DFT results

Crystal; Symmetry; Case; Method; Theoretical smallest direct gap [eV]; experiment
CdO; No. 225; -; LAK; 1.738; smallest direct gap 2.28 eV (100 K, thermoreflectance)
ZrO2; -; (010)-oriented slab, t ≈ 10 Å, outermost O atoms replaced with S; LDA; 2.100; -
CaMg2Sb2; No. 164; -; HSE06@PBE; 1.991; -
α-MoTe2; -; -; LDA (VWN); 1.021; smallest direct gap 1.03 eV (room-temperature photoluminescence)